DFT results

Q: What does DD-RSH-CAM give for PdN2F14 in I4/m (+4.5% (001) biaxial strain)?
A: The calculated E_g (direct) is 9.671 eV.

Q: What does evGW@r2SCAN give for KTlO in C2/m (uniaxially strained by +1.6% along [100], zero transverse strain)?
A: The calculated E_g (direct) is 3.088 eV.

Q: What does AM05 give for Mn2Fe3Co5 in P4/mmm (remark: doubtful: it includes the strain energy of another functional's geometry)?
A: The heat of formation is 0.0 eV/atom.

Task: estimate the HSE06@PBE result for InGaSSe in Pmn21.
Answer: calculated E_g (direct) 2.304 eV

Task: estimate the hybrid DFT (HSE06) result for Cd5Pb2Se7 in R3m.
Answer: calculated E_g (direct) 1.669 eV

Q: What does DFT (PBEsol) give for PtZn2Ge in P6_3/mmc (+1.5% (0001) biaxial strain)?
A: The volume per atom is 16 Å³ per atom.

Q: What does v2-sregTM give for Hf3Fe4Al in R-3m?
A: The density of electronic states g(E) within roughly 0.2 eV on either side of the Fermi level is 0.674 states/eV per atom.

Q: What does HSEsol give for B2 RuGa in Pm-3m (+0.75% biaxial strain in the (001) plane)?
A: The density of electronic states g(E) within roughly 0.2 eV on either side of the Fermi level is 0.534 states/eV per atom and the average Fermi velocity is 8.340 10⁵ m/s.

Q: What does AM05 give for Be4FeGe in F-43m (fixed Be4FeSi cell)?
A: The polycrystalline P-wave velocity is 8.478 km s⁻¹, the speed of sound (shear waves, polycrystal) is 5.052 km s⁻¹ and the elastic-constant Debye temperature T_D is 827.0 K.

Task: estimate the MS0 result for GaAlBP3 in Cm (on the lattice of GaAlBAs3).
Answer: electron effective mass m* 0.33 m₀

Q: What does rVV10 give for C12H16Cl4N2O6Pt in P-1 (at 2 GPa)?
A: The volume per atom is 10 Å³ per atom.
When C12H16Cl4N2O6Pt (P-1) at ambient pressure is measured, the volume is 11.36 Å³/atom (173 K, diffraction).

Q: What does MACE-MPA-0 (machine-learned potential) give for TaNbCo3Al3 in P4mm (remark: without LO-TO splitting)?
A: The top zone-centre optical mode is 329 cm-1.

Task: estimate the DFT (PBEsol) result for Y2CoMnO6 in R-3.
Answer: volume per atom 10 Å³ per atom

Q: What does PBEsol+SOC give for Co3Ni in P6_3/mmc (-0.8% [1-100] uniaxial strain)?
A: The magnetic moment per atom is 1.4 Bohr magnetons per atom.

Task: estimate the rVV10 result for CH3Cl3Sn in Pnma (pressure: 2 GPa).
Answer: volume per atom 17 Å³ per atom
When CH3Cl3Sn (Pnma) at ambient pressure is measured, the volume is 20.38 Å³/atom (293 K, diffraction).

Q: What does MEAM (force field) give for VNi5 in Cmmm (uniaxially strained by +3% along [001], zero transverse strain) (remark: doubtful: it relaxed to a cell whose proportions differ from the given one's by over 8%)?
A: The strain energy E_s is 10.58 meV atom⁻¹ and the uniaxial normal stress (compression negative) is 8.701 GPa.

Q: What does r2SCAN-L give for TiCuB in R3m?
A: The heat of formation is -0.4 eV/atom.

Task: estimate the MS0 result for TaAg2Al2Ge in I4/mmm.
Answer: density of electronic states g(E) within roughly 0.4 eV on either side of the Fermi level 0.370 states/eV per atom

Task: estimate the SevenNet-l3i5 (machine-learned potential) result for NbRh2 in P6_3/mmc.
Answer: softest optical mode frequency at q = 0 (negative if unstable) -102.5 cm-1

Q: What does DFT (PBEsol) give for Nb2Co7 in C2/m?
A: The density of electronic states g(E) within roughly 0.2 eV on either side of the Fermi level is 1.490 states/eV per atom, the degree of spin polarisation around E_F is -45.04 % and the maximum local spin moment is 0.928 μB.

Task: estimate the DFT (PBEsol) result for CrC2 in P6/mmm (remark: not the ground state).
Answer: calculated bandgap energy 0.0 eV

Q: What does PET-OMat-S (machine-learned potential) give for Co5Al in P-62m (+2% (0001) biaxial strain)?
A: The volume per atom is 11 Å³ per atom.

Q: What does DFT (r2SCAN) give for Sc2Cr2CSi2 in C2/m (+3% [001] uniaxial strain)?
A: The lattice constant a is 10.41 angstrom, the b-axis lattice constant is 3.439 angstrom, the unit cell dimension c is 6.903 angstrom, the volumetric mass density is 4.323 g cm⁻³, the mean NN distance is 2.157 angstrom and the shortest Cr nearest-neighbour distance is 1.880 angstrom.

Q: What does PET-OMat-S+D3(BJ) (machine-learned potential) give for K2LaSbTe3S in Pm?
A: The K_0 is 28 GPa.